DFT results

Q: What does r²SCAN give for ScTe (P63/mmc) (at 4.5 GPa)?
A: The volume is 24.0 Å³/atom.
As measured, ScTe (P63/mmc) at ambient pressure has a volume of 24.71 Å³/atom (293 K, diffraction).

Q: What does GGA-PBEsol give for ZnCu2SiO4 (C2/m, No. 12)?
A: The electron effective mass is 0.52 m_e.

Q: What does AM05 give for SnHgAu2Te4 (I-42m, No. 121)?
A: The density of states within about 0.2 eV of the Fermi level is 0.148 states/eV per atom.

Task: estimate the HSE result for Pb2Cu2ScCa (P-3m1, No. 164) ((0001) in-plane biaxial strain of +1.5%).
Answer: computed band gap 0.00 eV

Task: estimate the r²SCAN result for Hg2GePbBi4 (I-4, No. 82).
Answer: formation energy 0.17 eV/atom

Task: estimate the r²SCAN result for In3AlAs4 (P3m1) (+0.75% biaxial strain in the (0001) plane).
Answer: computed band gap 0.53 eV

Q: What does HSE give for ZnMgHgS2Se (Pm, No. 6)?
A: The volume is 23.9 Å³/atom.

Task: estimate the r²SCAN result for CuSrH3 (Cmc21, No. 36) (at p = 5 GPa).
Answer: volume 11.2 Å³/atom